1. TaNbN in P3m1, #156: r2SCAN meta-GGA formation enthalpy -0.9 eV per atom
2. TaAl3 in P4/mmm, #123: r2SCAN meta-GGA formation enthalpy -0.1 eV per atom; vs measured: TaAl3 (I4/mmm): formation enthalpy = -26.1 kcal/mol (298 K)
3. AlTiCN in R3m, #160: DFT (PBEsol) formation enthalpy -0.9 eV per atom
4. AlB2-type ZrB2: PET-OMat-S (machine-learned potential) formation enthalpy -1.0 eV per atom; vs measured: formation enthalpy = -326.6 kJ/mol (hexagonal, 298 K)
5. Ni3CuIn2 in P-6m2, #187: optB86b-vdW formation enthalpy 0.0 eV per atom
6. CdSe in P6_3/mmc, #194: rSCAN formation enthalpy -0.6 eV per atom; vs measured: CdSe (α (hexagonal), P63mc): formation enthalpy = -136 kJ/mol, or -0.705 eV/atom (298 K)
7. GaB3P4 in P-43m, #215: PET-MAD-S 1.6 (machine-learned potential) formation enthalpy -0.3 eV per atom
8. TiNb2C in P63/mmc: PET-OMat-S (machine-learned potential) formation enthalpy -0.3 eV per atom
9. ScMgGe in P6_3/mmc, #194: SevenNet-l3i5 (machine-learned potential) formation enthalpy -0.4 eV per atom
10. WMoN in I4_1md, #109: DFT (PBEsol) formation enthalpy -0.3 eV per atom
11. CuRh3 in Pm-3m: rSCAN (remark: doubtful: it includes the strain energy of another functional's geometry) formation enthalpy 0.1 eV per atom
12. PtCu2 in I4/mmm, #139: DFT (PBEsol) formation enthalpy -0.1 eV per atom
13. TiTaAl2 in Pmmm, #47: DFT (PBE) formation enthalpy -0.3 eV per atom
14. ZrNbCN in P3m1, #156: DFT (PBEsol) formation enthalpy -1.2 eV per atom
15. CsCl-type LaZn in Pm-3m, #221: DFT (PBEsol) formation enthalpy -0.3 eV per atom; vs measured: formation enthalpy = -60 kJ/mol (give or take 0.053, at 298 K, by solution calorimetry in tin)
16. CaCu5 in P6/mmm: WC formation enthalpy -0.1 eV per atom
17. ordered Mg2Si0.25Ge0.75 in Pm-3m, #221: DFT-LDA formation enthalpy -0.3 eV per atom
18. Mg3BiAs in C2/m: DFT-LDA (remark: doubtful: it includes the strain energy of another functional's geometry) formation enthalpy -0.4 eV per atom
19. LuZnSn in F-43m, #216: DFT (PBEsol) formation enthalpy -0.3 eV per atom
20. W3Cu in Pm-3m, #221: r2SCAN meta-GGA formation enthalpy 0.3 eV per atom
21. 1T-LiTiS2 in P-3m1, #164: r2SCAN meta-GGA formation enthalpy -1.7 eV per atom
22. TaV in Pm-3m, #221: MACE-MPA-0 (machine-learned potential) formation enthalpy 0.0 eV per atom
23. LaAlO3 in P-6m2, #187: DFT-LDA formation enthalpy -3.1 eV per atom; vs measured: La2Al2O6 (R-3c): formation enthalpy = -3588 kJ/mol (298 K)
24. Ca3Cd2Hg in P-3m1: PET-OMAD-S (machine-learned potential) formation enthalpy -0.5 eV per atom
25. Sc2GaC2 in I4/mmm, #139: DFT (PBEsol) formation enthalpy -0.4 eV per atom
26. AgRh3 in Pm-3m, #221: DFT-LDA formation enthalpy 0.3 eV per atom
27. LaB6 in Pm-3m: DFT (PBEsol) formation enthalpy -0.6 eV per atom; vs measured: formation enthalpy = -400.4 kJ/mol (298 K, solution calorimetry in Pt)
28. SnO2 in Cc: MACE-MPA-0 (machine-learned potential) formation enthalpy -1.5 eV per atom; vs measured: SnO2 (rutile, P42/mnm): formation enthalpy = -138.8 kcal/mol
29. MgCu2-type ZrZn2: PET-OMat-S (machine-learned potential) formation enthalpy -0.3 eV per atom; vs measured: formation enthalpy = -148 kJ/mol (298 K)
30. 2H-SiC in P63mc, started as wurtzite: DFT-LDA (remark: doubtful: it includes the strain energy of another functional's geometry) formation enthalpy -0.3 eV per atom; vs measured: SiC (cubic, beta, F-43m): formation enthalpy = -65.3 kJ/mol (298.15 K)
31. WTaCSi in P3m1: PET-MAD-S 1.6 (machine-learned potential) formation enthalpy -0.3 eV per atom
32. Ta2RuCu in P4mm, #99: DFT (PBEsol) formation enthalpy -0.1 eV per atom